1. gamma-titanium aluminide, 10 GPa: GGA-PBEsol volume change -6.956 %
2. D022 niobium trialuminide, under uniaxial strain of -1% in the [110] direction: GGA-PBEsol mean transverse strain ε_trans 0.123 %
3. InGa3P4 (P-4m2): r2SCAN+D3(BJ) hole eff. mass (directional harmonic avg.) 0.225 m0
4. Zn2SSe (P-4m2), +4.5% biaxial strain in the (001) plane: GGA-PBEsol compression modulus 62 GPa
5. zinc-blende GaAs (F-43m), at 2 GPa: GGA-PBEsol second-order elastic constant C44 57.24 GPa, ν_VRH 0.263, longitudinal wave velocity of the polycrystalline aggregate 5.033 km s⁻¹, aggregate shear-wave velocity VS 2.853 km s⁻¹, Debye characteristic temperature from elastic data 336.7 K [measured: GaAs (F-43m) at ambient pressure: Poisson's ratio 0.24, longitudinal speed of sound 5.12 km/s, transverse speed of sound 3.35 km/s (single crystal, 300 K, piezoelectrically active shear mode); GaAs (zinc blende, F-43m) at ambient pressure: Debye temperature 360 K (calorimetric); GaAs (zincblende, F-43m) at ambient pressure: C44 59.9 GPa (single crystal, 77 K)]
6. cadmium oxide (Fm-3m, No. 225), +1.5% biaxial strain parallel to (111), zero out-of-plane strain: GGA-PBEsol (remark: without LO-TO splitting) highest optical phonon frequency at Γ 229 cm-1 [measured: unstrained CdO (rocksalt, Fm-3m): highest zone-centre phonon 262 cm⁻¹ (infrared measurements)]
7. MoHf3N4 (P-6m2, No. 187): PBE+SOC (remark: doubtful: it includes the strain energy of another functional's geometry) E_form -1.2 eV atom⁻¹
8. Zn2STe (P3m1), -3% biaxial strain in the (0001) plane, other dimensions held: HSE06@PBE calculated lowest direct bandgap 1.080 eV
9. ordered Mg0.5Hg0.5S (P-4m2, No. 115): DFT-LDA lowest q = 0 optical phonon frequency ν_opt (minus sign if imaginary) 54.61 cm-1
10. GaBPSb (P3m1, No. 156), under uniaxial strain of -3% in the [0001] direction: GGA-PBEsol (remark: doubtful) mean transverse strain ε_trans 0.432 %
11. Ru2LuSi2 (I4/mmm, No. 139): GGA-PBEsol mass density 9.057 g/cc, avg. NN distance rNN 2.503 angstrom, a 4.112 angstrom, unit cell dimension c 9.395 angstrom, average Lu-site bond length (18 nearest neighbors) 3.175 angstrom [measured: a = 4.136, c = 9.417 Å]
12. ordered Ta0.5Nb0.5C (P-6m2, No. 187): PET-OMAD-S (machine-learned potential) lowest q = 0 optical phonon frequency ν_opt (minus sign if imaginary) 146.5 cm-1